delta-Ga: calculated and measured properties

Volume. Calculations give 18.17 Å³/atom with r2SCAN. In the lab it is 18.44 Å³/atom (191 K, diffraction).

Band gap. Calculations give 0.00 eV with r2SCAN. Measurements give 0 eV (Δ, a metal, no gap).

Density. Calculations give 6.37 g/cm³ with r2SCAN. Experiment gives 6.21 g/cm³ (trigonal R-3m, metastable form, at its melting point).